{"compound": "orthorhombic GeO8SnTi2", "space_group": "Immm", "system": "(001) surface plane, film thickness 9.8 Å", "method": "rigid-ion Morse (force field)", "surface energy [J/m2]": 1.8}
{"compound": "cubic Laves phase Rh2Y", "system": "B_{i}⁰ center, 24-site supercell, μ_Rh at the Rh-rich limit", "method": "GGA-PBE", "remark": "doubtful: it includes the strain energy of another functional's geometry", "formation energy [eV]": 1.7}
{"compound": "monoclinic CrN5Ti3Zr", "space_group": "Cm", "method": "PET-OMat-S (machine-learned potential)", "bulk modulus [GPa]": 230}
{"compound": "Heusler Co2FeGe", "system": "(110) surface plane, film thickness 6.0 Å", "method": "MACE-MPA-0 (machine-learned potential)", "surface energy [J/m2]": 1.7}
{"compound": "orthorhombic Ba3Bi2Sr", "space_group": "Immm", "method": "GGA-PBEsol", "lowest optical phonon at the zone centre (negative if imaginary) [cm⁻¹]": 37.84}
{"compound": "Sc2BC2", "space_group": "I4/mmm", "method": "GGA-PBE", "lattice constant a [Å]": 3.330, "lattice constant c [Å]": 10.67, "density [g/cm³]": 3.500, "mean distance to the nearest neighbour [Å]": 1.782, "shortest distance between two atoms [Å]": 1.484, "observed": "a = 3.326, c = 10.674 Å (diffraction)"}
{"compound": "Ruddlesden–Popper Ba3O7Zr2", "system": "H_{i}⁰ center, supercell size: 24 atoms", "method": "GGA-PBE", "remark": "doubtful: the moment doesn't fit the electron count, so bands are partly filled on this k-mesh", "net spin moment of the cell [μB]": 0.556, "largest spin moment on one atom [μB]": 0.019}
{"compound": "PtNiGeSi", "space_group": "P21/m", "system": "(010) surface, 7.1 Å film", "method": "GGA-PBE", "mean distance to the nearest neighbour [Å]": 2.322, "distance between the film's outermost nuclei [Å]": 5.578, "shortest distance between two atoms [Å]": 2.251}
{"compound": "TaN", "space_group": "P-6m2", "system": "W substituting for Ta, under -2.4% of biaxial strain in the (0001) plane, 1 in 18", "method": "GGA-PBEsol", "lattice constant a [Å]": 2.854, "lattice constant c [Å]": 2.893, "mean distance from the doped site to its 6 nearest neighbours [Å]": 2.175, "change in volume per atom [%]": -0.196}
{"compound": "monoclinic AlGaIn2Sb4", "space_group": "Cm", "method": "GGA-PBE", "calculated band gap [eV]": 0.0}
{"compound": "WMo3N4", "space_group": "P-3m1", "system": "neutral N vacancy (next to 3 Mo and 3 W), 32-atom cell, from the pure elements", "method": "PET-OMat-S (machine-learned potential)", "formation energy [eV]": 1.0}
{"compound": "tetragonal KNi2Se2", "space_group": "I4/mmm", "method": "r²SCAN", "density of states within about 0.4 eV of the Fermi level [states/eV per atom]": 1.016}
{"compound": "B1 LaTe", "system": "(110) surface plane, film thickness 9.0 Å", "method": "r²SCAN", "work function [eV]": 2.8}
{"compound": "cubic Ag3Pd", "space_group": "Pm-3m", "method": "PET-MAD-S 1.6 (machine-learned potential)", "bulk modulus [GPa]": 100}
{"compound": "tetragonal BrCl2Na3", "space_group": "I4/mmm", "method": "r²SCAN", "formation energy [eV/atom]": -2.0}
{"compound": "MnP-type AsRu", "system": "(001) surface plane, film thickness 6.3 Å", "method": "DFT-LDA", "work function [eV]": 5.1}
{"compound": "φ-AgIn2", "space_group": "I4/mcm", "system": "(101) surface, 8.9 Å film", "method": "PW91", "remark": "doubtful", "density of states within about 0.2 eV of the Fermi level [states/eV per atom]": 0.347}
{"compound": "rhombohedral Bi2GeSe2Te2", "space_group": "R-3m", "system": "(10-11) surface plane, film thickness 10.7 Å", "method": "GGA-PBEsol", "mean distance to the nearest neighbour [Å]": 2.765, "distance between the film's outermost nuclei [Å]": 11.37, "shortest distance between two atoms [Å]": 2.501}
{"compound": "SnSi3", "space_group": "P3m1", "method": "optB88-vdW", "volume [Å³/atom]": 24}
{"compound": "low kalsilite (AlKO4Si)", "system": "N_{O} center (2-fold site), 4.17% N-doped", "method": "r²SCAN", "calculated widest gap near the Fermi level [eV]": 3.874, "calculated gap between filled and empty levels [eV]": 0.000}
{"compound": "trigonal LiNbO3", "method": "r²SCAN", "volume [Å³/atom]": 11, "observed": "volume = 10.55 Å³/atom (diffraction)"}
{"compound": "1T-VTe2", "space_group": "P-3m1", "system": "sheet, 2 layers", "method": "optB86b-vdW", "net magnetic moment [μB/atom]": 0.1}
{"compound": "Ti2Nb5", "space_group": "C2/m", "system": "(110) surface, 13.5 Å film", "method": "GGA-PBE", "surface energy [J/m2]": 2.2}
{"compound": "Ti2AlN", "space_group": "Cmcm", "system": "neutral Ti vacancy, under -0.5% of biaxial strain in the (10-10) plane (on the ordered crystal's own axes), 32-atom cell, from the pure elements", "method": "PET-OMAD-S (machine-learned potential)", "formation energy [eV]": 3.6}